DFT results

PbAg$_2$Se$_2$ (I4/mmm) by HSE06 => theoretical E$_{gap}$ 0.77 eV
infinite-layer CaCuO$_2$, +1.5% uniaxial strain parallel to [110] by PET-MAD-S 1.6 (machine-learned potential) => volume 11.7 Å³ per atom
FePt2 (C2/m) by BEEF-vdW => volume 14.8 Å³ per atom
PbSi$_3$Ge$_4$ (R3m), under biaxial strain of -2.25% in the (0001) plane, other dimensions fixed by r2SCAN => average nearest-neighbour interatomic distance 2.408 Å, minimum first-shell distance around Si 2.353 Å, maximum distance from Si to its first-shell neighbors 2.407 Å
LaGeTaO6 (P-31c) by evGW@r2SCAN => theoretical E$_{gap}$ 6.50 eV
Co3Ga2Ge (Cmmm) by LDA => density of states within about 0.2 eV of the Fermi energy 0.512 states/eV per atom, degree of spin polarisation around E$_F$ 31.14 %, largest single-site spin moment (m$_{max}$) 0.500 Bohr magnetons
rhombohedral LaAlO3 (R-3c), +2% uniaxial strain along [11-20] by PET-MAD-S 1.6 (machine-learned potential) => volume 10.9 Å³ per atom [experiment: unstrained LaAlO3 (R-3c): volume = 11.05 Å³/atom (diffraction)]
Zn$_3$Y$_2$Mn (P4/mmm) by PBEsol => a-axis lattice constant 3.321 Å, lattice parameter c 10.22 Å, density ρ 6.321 g/cc, average nearest-neighbour interatomic distance 2.805 Å, average bond length from Zn to its 12 closest atoms 3.006 Å
ordered BaS$_{0.5}$Se$_{0.5}$ (R-3m) by r2SCAN => volume 34.8 Å³ per atom
Heusler FeCo$_2$Ge, +1.6% strain along the [111] axis, no transverse cell relaxation by MACE-MPA-0 (machine-learned potential) => ΔE vs. the undeformed cell 3.598 meV per atom, uniaxial normal stress (compression negative) 5.947 GPa
YRu$_2$GeSi (I4mm) by MN15-L => density of states within about 0.2 eV of the Fermi energy 0.474 states/eV per atom
Tl$_2$ZrBr$_5$I (I4mm), same cell size and shape as Cs$_2$ZrBr$_5$I by HSE06 => theoretical E$_g$ (direct) 3.176 eV
CaZr$_2$Co$_2$ (I4/mmm) by rev-vdW-DF2 => theoretical E$_{gap}$ 0.00 eV
Heusler MnCo$_2$Sb by LDA => volume 12.6 Å³ per atom
8H-ZnS (P63mc), +0.8% biaxial strain in the (11-20) plane by r2SCAN => theoretical E$_{gap}$ 2.63 eV [experiment: unstrained ZnS (8H, P63mc): band gap = 3.83 eV]
K$_4$TlF$_5$ (I4), same cell size and shape as Rb$_4$TlF$_5$ by r2SCAN (remark: without LO-TO splitting) => top zone-centre optical mode 194 cm⁻¹
half-Heusler ZrIrSb, -2.4% biaxial strain parallel to (001) by PBEsol => volume 20.2 Å³ per atom
CsSrCO$_3$F (P-6m2) by PBEsol (remark: without LO-TO splitting) => top zone-centre optical mode 1433 cm⁻¹
Sc$_2$SiS (R-3m) by HSE06 (remark: doubtful: it includes the strain energy of another functional's geometry) => ΔH$_f$ -1.39 eV per atom
BaLa$_2$HfO$_6$ (R3) by RS-DDH => theoretical E$_g$ (direct) 6.472 eV
MgZn2Hg2Te5 (Imm2) by LDA => m$_e$* 0.05 mₑ
Sr$_2$CN$_2$F$_2$ (P-3m1) by r2SCAN => a-axis lattice constant 4.036 Å, lattice parameter c 8.369 Å, density ρ 3.562 g/cc, average nearest-neighbour interatomic distance 1.956 Å
YAsO$_3$ (R3m) by PBEsol => Debye temperature from elastic wave velocities 296.6 K
Mg2Ge2PSb3 (C2) by HSE06 => volume 28.7 Å³ per atom
Nb$_4$Mo$_3$Ru (Pmmm) by optB86b-vdW => density of states within about 0.2 eV of the Fermi energy 0.599 states/eV per atom
Cd2Zn2S3Se (Amm2) by mBEEF => m$_e$* 0.18 mₑ
ordered AgGe$_{0.5}$Si$_{0.5}$Te$_2$ (Fmm2) by r2SCAN => ΔH$_f$ -0.04 eV per atom
LaPt$_3$ (Pm-3m) by r2SCAN => density ρ 16.06 g/cc, average nearest-neighbour interatomic distance 2.980 Å, a-axis lattice constant 4.215 Å, Pt-site bond length averaged over the 12 nearest neighbours 2.980 Å [experiment: a = 4.074 Å (diffraction)]
TeAsCl (P6$_3$mc) by GAM => reciprocal of the direction-averaged inverse hole effective mass 0.853 mₑ
CaZn$_2$Ge$_2$ (Fmmm) by r2SCAN-L => density of states within about 0.4 eV of the Fermi energy 0.254 states/eV per atom
Ba2MgCd3Ge4 (C222), -1% biaxial strain in the (001) plane by vdW-DF-C09 (remark: doubtful) => density of states within about 0.2 eV of the Fermi energy 0.299 states/eV per atom
Nb3Rh (Pm-3n) by PBEsol (remark: without LO-TO splitting) => top zone-centre optical mode 281 cm⁻¹